Calculations on GaSe (Pbca) with vdW-DF-cx yield a heat of formation of -0.46 eV atom⁻¹. In experiments on GaSe (P-6m2), the formation enthalpy is -159 kJ/mol (298 K). Calculations on V3Al3Si2B2O16 (P1) with HSE06 yield a heat of formation of -2.79 eV atom⁻¹. With r²SCAN, we obtain for PtCs2As2 (Cmcm) a heat of formation of -0.65 eV atom⁻¹. Calculations on RuCo5La4 (C2) with r²SCAN yield a heat of formation of -0.05 eV atom⁻¹. With r²SCAN+rVV10, we obtain for Cr2Se2S (C2/c) a heat of formation of -0.89 eV atom⁻¹. With r²SCAN, we obtain for Mg3ZrO5 (C2/m) (no spin) a heat of formation of -3.10 eV atom⁻¹. Calculations on Nb5Cr4O18 (P4_2nm) with r²SCAN+U yield a heat of formation of -2.76 eV atom⁻¹. Calculations on Au2AgTiP5 (Pm) with r²SCAN+rVV10 yield a heat of formation of -0.27 eV atom⁻¹. With r²SCAN, we obtain for Mn3CSb (R-3m) a heat of formation of -0.09 eV atom⁻¹. Calculations on Bi2AgSbO6 (P-1) with r²SCAN+rVV10 yield a heat of formation of -1.28 eV atom⁻¹. With r²SCAN, we obtain for NbHfSi2 (Pbam) a heat of formation of -0.59 eV atom⁻¹. With r²SCAN+rVV10, we obtain for SnIn2O2 (P-3) a heat of formation of -1.19 eV atom⁻¹. Calculations on MgCu3O4 (P-43n) with r²SCAN+U yield a heat of formation of -1.30 eV atom⁻¹. Calculations on In4B (C2/m) with r²SCAN yield a heat of formation of 0.07 eV atom⁻¹. With r²SCAN+rVV10, we obtain for GeAs2S5 (Pnna) a heat of formation of -0.22 eV atom⁻¹. Calculations on CuAl2-type Cr2B with r²SCAN yield a heat of formation of -0.22 eV atom⁻¹.